r²SCAN gives BaGe₇P₁₂ (R-3, #148) (-1% biaxial strain in the (0001) plane) a unit-cell parameter a of 12.59 angstrom, a lattice parameter c of 9.383 angstrom, a density of 3.934 g cm⁻³, an average nearest-neighbor distance of 2.300 angstrom, a minimum first-shell distance around Ge of 2.285 angstrom and a distance from Ge to its farthest first-shell neighbor of 2.546 angstrom. Measurements on unstrained BaGe7P12 (R-3) find a = 12.631 Å (powder X-ray diffraction).
PBE+U predicts that RbLaNiO₃ (C2/m, #12) has a unit-cell parameter a of 13.48 angstrom, a unit-cell edge length b of 3.947 angstrom, a lattice parameter c of 7.827 angstrom and an angle β between the conventional lattice vectors a and c of 105.1 degrees.
r²SCAN gives Au4InSb3 (Cmmm) (+0.75% biaxial strain in the (010) plane) a unit-cell parameter a of 8.129 angstrom, a unit-cell edge length b of 11.31 angstrom, a lattice parameter c of 4.053 angstrom, a density of 11.30 g cm⁻³, an average nearest-neighbor distance of 2.826 angstrom and a minimum first-shell distance around Au of 2.821 angstrom.
PBEsol predicts that PdCo2PtGe2 (Amm2) (at 4.5 GPa) has a unit-cell parameter a of 5.140 angstrom, a unit-cell edge length b of 4.394 angstrom, a lattice parameter c of 6.955 angstrom, a density of 11.94 g cm⁻³, an average nearest-neighbor distance of 2.415 angstrom and a minimum first-shell distance around Ge of 2.387 angstrom.